Computed values

When NbWTe4 [P-6m2] (-2% biaxial strain in the (0001) plane) is calculated with rev-vdW-DF2, the volume per atom is 25.3 Å³/atom.

When Ga2TeSe [R3m] is calculated with PBE+D3(BJ), the volume per atom is 27.2 Å³/atom.

When MnP-type PdSi [Pnma] (+4.5% biaxial strain in the (010) plane) is calculated with PET-OMat-S (machine-learned potential), the volume per atom is 15.2 Å³/atom. Measurements on unstrained PdSi (Pnma) find a volume of 14.51 Å³/atom (diffraction).

When Sr3MgNb2O9 [P-3m1] is calculated with SevenNet-l3i5 (machine-learned potential), the volume per atom is 13.4 Å³/atom.

When Bi2InSbTe6 [R3m] is calculated with DFT (LDA), the volume per atom is 31.9 Å³/atom.

When GdPtHgMg [F-43m] is calculated with PBEsol+U, the volume per atom is 20.5 Å³/atom.

When ordered GeS1.5Te0.5 [R-3m] is calculated with SevenNet-l3i5 (machine-learned potential), the volume per atom is 22.5 Å³/atom.

We ran PET-OMAD-S (machine-learned potential) on Sn2GePb5 [Pmm2] and found that its volume per atom is 37.1 Å³/atom.

When ZnSnO3 [R3c] is calculated with DFT-r2SCAN, the volume per atom is 11.2 Å³/atom.

When cubic perovskite KNiF3 is calculated with DFT-PBEsol, the volume per atom is 12.6 Å³/atom.

When In2Ga [Cmcm] is calculated with DFT-PBEsol, the volume per atom is 23.0 Å³/atom.

We ran PET-OMat-S (machine-learned potential) on Ta5Cr3Al2C6 [P3m1] (+1.5% biaxial strain parallel to (0001)) and found that its volume per atom is 12.2 Å³/atom.

When RuBr3 [P6_3/mcm] (-2.4% biaxial strain parallel to (0001)) is calculated with PBE+D3(BJ), the volume per atom is 24.9 Å³/atom. As measured, unstrained RuBr3 (P63/mcm) has a volume of 26.69 Å³/atom (293 K, diffraction).

When ScInGa2O6 [R3] (-0.75% biaxial strain parallel to (0001)) is calculated with DFT-PBEsol, the volume per atom is 10.8 Å³/atom.

When Co3NiFe4 [Im-3m] is calculated with PET-OMat-S (machine-learned potential), the volume per atom is 11.5 Å³/atom.

When Sc2InN3 [P-3m1] is calculated with PET-MAD-S 1.6 (machine-learned potential), the volume per atom is 11.7 Å³/atom.